Simulation summary

With r2SCAN+rVV10, we obtain for HgIn2S2 (space group P-3m1) a theoretical band-gap energy of 1.10 eV.

Calculations on ZnGa2GeN4 (space group P-42m, tetragonal) with an optimally tuned hybrid with spin-orbit coupling yield a theoretical band-gap energy of 2.91 eV. In the lab, ZnGa2GeN4 (alloy, P63mc) shows a band gap of 3.02 eV.

Calculations on GeSF2 (space group Cmc2_1, orthorhombic) with hybrid DFT (HSE06) yield a theoretical band-gap energy of 4.78 eV.

With DFT (r2SCAN), we obtain for Y3Sc6Tl2PbC3 (space group P4/mmm, tetragonal) a theoretical band-gap energy of 0.00 eV.

Calculations on KGaSnO4 (space group Pmmn, orthorhombic) with DFT (r2SCAN) yield a theoretical band-gap energy of 3.59 eV.

Calculations on Li3UO4 (space group I4/mmm) with hybrid DFT (HSE06) yield a theoretical band-gap energy of 3.66 eV.

Calculations on NaIO3 (space group R3c) with hybrid DFT (HSE06) yield a theoretical band-gap energy of 3.96 eV.

With optB86b-vdW, we obtain for LiAg2 (space group P-3m1) a theoretical band-gap energy of 0.00 eV.

Calculations on Ba3Br4Cl4 (space group C2/m) with hybrid DFT (HSE06) yield a theoretical band-gap energy of 3.13 eV.

Calculations on LiSbO3 (space group C2/m, monoclinic) with hybrid DFT (HSE06) yield a theoretical band-gap energy of 4.71 eV.

Calculations on LiOH (space group P4/nmm, tetragonal) with hybrid DFT (HSE06) yield a theoretical band-gap energy of 5.93 eV.

Calculations on Ba2Bi2O2Se3 (space group C2/m, monoclinic) with G0W0 with spin-orbit coupling yield a theoretical band-gap energy of 1.85 eV.

With hybrid DFT (HSE06), we obtain for BiCdO2I (space group Cmcm, orthorhombic) a theoretical band-gap energy of 2.42 eV. As measured, BiCdO2I (alloy, I4/mmm) has a band gap of 2.52 eV (nanostructure, optical absorption edge).

With DFT (r2SCAN), we obtain for K2Au (space group Cmcm, orthorhombic) a theoretical band-gap energy of 0.00 eV.

With DFT (r2SCAN), we obtain for TbAgS2 (space group P-42_1m, tetragonal) (remark: 4f levels left out) a theoretical band-gap energy of 1.63 eV.

Calculations on Li2GeTe2 (space group P-3m1) with r2SCAN+rVV10 yield a theoretical band-gap energy of 1.32 eV.

Calculations on RbAuO2 (space group Cmcm, orthorhombic) with r2SCANh yield a theoretical band-gap energy of 2.92 eV.

Calculations on BiSb(AsO4)2 (space group Pm, monoclinic) with DFT (r2SCAN) yield a theoretical band-gap energy of 3.84 eV.

With DFT (r2SCAN), we obtain for Li2HfN2 (space group P-3m1, trigonal) a theoretical band-gap energy of 2.34 eV.

Calculations on CaAuZnP2 (space group P3m1) with DFT (PBEsol) yield a theoretical band-gap energy of 0.00 eV.

Calculations on AuSiP (space group R3m, rhombohedral) with HSE06 with spin-orbit coupling yield a theoretical band-gap energy of 1.35 eV.

With hybrid DFT (HSE06), we obtain for Na2CoH5 (space group P4/mmm, tetragonal) a theoretical band-gap energy of 2.71 eV.

Calculations on Ca2AsI (space group R-3m, rhombohedral) with G0W0 with spin-orbit coupling yield a theoretical band-gap energy of 2.78 eV.

With HSE06 with spin-orbit coupling, we obtain for Hg2GeSe4 (space group I-4, tetragonal) a theoretical band-gap energy of 1.11 eV. When it is measured, the band gap is 1.17 eV (low-temperature tetragonal).

Calculations on Na2Sr2PbO5 (space group C2/m) with hybrid DFT (HSE06) yield a theoretical band-gap energy of 2.85 eV.

Calculations on SbOBr (space group Pmn2_1, orthorhombic) with r2SCAN+rVV10 yield a theoretical band-gap energy of 2.09 eV.

With hybrid DFT (HSE06), we obtain for SrMg2Ga2N4 (space group Cm, monoclinic) a theoretical band-gap energy of 2.99 eV.

With hybrid DFT (HSE06), we obtain for Tm2O2Se (space group P-3m1, trigonal) (remark: 4f levels left out) a theoretical band-gap energy of 3.08 eV.

Calculations on Bi2O3 (space group C2/m, monoclinic) with DD-r2SCANH with spin-orbit coupling yield a theoretical band-gap energy of 2.64 eV. In experiments on Bi2O3 (phase not stated), the band gap is 2.8 eV (n-type electrode).

Calculations on LuZnAsO (space group R-3m, rhombohedral) with hybrid DFT (HSE06) yield a theoretical band-gap energy of 1.12 eV.

Calculations on YPO4 (space group Cmcm, orthorhombic) with hybrid DFT (HSE06) yield a theoretical band-gap energy of 7.70 eV. Experimentally, YPO4 (I41/amd) has an optical gap of 8.55 eV (powder, 7 K, exciton peak in VUV luminescence excitation spectrum).

Calculations on HgAl2S4 (space group Fd-3m, cubic) with hybrid DFT (HSE06) yield a theoretical band-gap energy of 2.38 eV.